First-principles data

crystal, space group, system, method, volume per atom [A^3/atom], measured
Al1 As1 In1 P1, P3m1, -, AM05, 24.5, -
Al2 Ba3 Ga1 Ir3 Sr3, Cm, uniaxial strain ∥ [010]: -1.6%, HSEsol, 33.9, -
Ga1 Mg2 O6 Pt1, R3, -, SG4, 10.2, -
Br2 Cl4 K1 Sb1 Zn1, C2, -, DFT-HSE06, 31.6, -
Ho1 I1 O4 Y2, P4/mmm, -, DFT-PBEsol, 17.4, -
Bi2 Cl1 Ho1 O4, P4/mmm, -, DFT-HSE06, 16.7, volume = 16.46 Å³/atom (diffraction)
C2 Cr1 La1, Amm2, P = 4 GPa, OFR2, 14.0, -
O16 Se1 Sr2 Te1 V4, C2/m, -, DFT-PBEsol, 15.1, -